| Compound | Space group | Theory | Calculated bandgap energy [eV] | expt. |
|---|---|---|---|---|
| RbAuF4 | No. 140 | HSE06 | 4.70 | - |
| RhI3 | C2/m | HSE06 | 1.90 | optical gap = 1.2 eV (powder) |
| AgAlS2 | No. 156 | HSE06 | 2.90 | AgAlS2 (chalcopyrite, I-42d): band gap = 3.13 eV |
| BaBiF6 | No. 5 | DD-RSH-CAM with spin-orbit coupling | 4.19 | - |